Calculated properties

Fe7Ti5O18 (P1)
functional: r2SCAN+U
calculated smallest direct gap: 1.27 eV

MnWO4 (P2/c)
functional: HSE06
maximum on-site magnetic moment: 4.20 μ_B
volume magnetization μ<sub>0M</sub>: 0.00 T
energy of the lowest non-ferromagnetic order relative to the ferromagnetic state: -9 meV per magnetic atom
lab value: ordered moment = 4.5 μB (wolframite, monoclinic P2/c, for Mn, 9 K, neutron diffraction)

Pb<sub>3</sub>SrS<sub>4</sub> (Pm-3m, no. 221)
functional: r2SCAN+rVV10
magnetic moment per atom: 0.0 μB/atom

SnLa<sub>2</sub>Se(10-14) surface (R-3m, no. 166)
functional: r2SCAN+rVV10
specific surface energy: 0.7 J/m2

NbCoO<sub>4</sub> (C2/m, no. 12)
functional: r2SCAN
ΔH<sub>f</sub>: -2.2 eV per atom

Ca<sub>2</sub>O<sub>2</sub>Cl<sub>2</sub> (C2/m, no. 12)
functional: r2SCAN
magnetic moment per atom: 0.0 μB/atom

Ca<sub>4</sub>PI<sub>5</sub> (C2/m, no. 12)
functional: r2SCAN
crystal density: 3.79 g/cc
E<sub>hull</sub> (compound itself excluded from the hull): 10 meV/atom
cohesive energy E<sub>c</sub>: 3.58 eV per atom

D023 MnPd3 (I4/mmm)
functional: r2SCAN
maximum on-site magnetic moment: 4.20 μ_B
volume magnetization μ<sub>0M</sub>: 0.00 T
absolute spin polarisation at the Fermi level: 0.00 %
energy of the lowest non-ferromagnetic order relative to the ferromagnetic state: -35 meV per magnetic atom
lab value: ordered moment = 4.1 μB (tetragonal, for Mn, 77 K)

CoPrGe<sub>2</sub> (Cmcm, no. 63)
functional: r2SCAN+rVV10
remark: 4f levels left out
calculated electronic band gap: 0.0 eV

C54 titanium digermanide(101) surface (Fddd, no. 70)
functional: r2SCAN
specific surface energy: 1.4 J/m2

C9H11O2N3S (Cc)
functional: G₀W₀@r2SCAN, before the exciton
calculated E<sub>g</sub> (G0W0, no excitonic correction): 4.44 eV

Zr5Ru19P12 (P-62m), no spin
functional: r2SCAN
ΔH<sub>f</sub>: -0.9 eV per atom

InNaS<sub>2</sub> (R-3m, no. 166)
functional: r2SCAN
magnetic moment per atom: 0.0 μB/atom

LiSrAsO4 (P61)
functional: r2SCAN
magnetic moment per atom: 0.0 μB/atom

HfAsTe (Immm, no. 71)
functional: r2SCAN+D4
K<sub>0</sub>: 91 GPa

Tl4Ni7(PO4)6 (Cm)
functional: r2SCAN+U
atomic volume: 12 A^3/atom
lab value: volume = 12.13 Å³/atom (diffraction)